DFT results

| Formula | Symmetry | Case | observed | Functional | Remark | Result |
|---|---|---|---|---|---|---|
| magnesium orthogermanate | Cmc2₁ | - | Mg2GeO4 (Fd-3m): volume = 10.01 Å³/atom (diffraction) | DFT (PBEsol) | - | volume 9 Å³/atom |
| cubic ZrPt₃ | - | - | volume = 15.88 Å³/atom (diffraction) | PET-OMAD-S (machine-learned potential) | - | volume 16 Å³/atom |
| Cd2SeTe | P3m1 | +1% biaxial strain in the (11-20) plane | - | HSE06 hybrid DFT | - | lattice constant a 4.515 Å; lattice constant c 29.68 Å; density 5.523 g/cm³; mean distance to the nearest neighbour 2.724 Å; shortest distance from Se to its first shell of neighbours 2.675 Å; longest distance from Se to its first shell of neighbours 2.727 Å |
| SrCaCu2As2 | P-3m1 | -1.5% uniaxial strain along [0001] | - | DFT (PBEsol) | doubtful: the gap is so narrow that the bands may be crossed or inverted | calculated smallest direct gap 0.513 eV |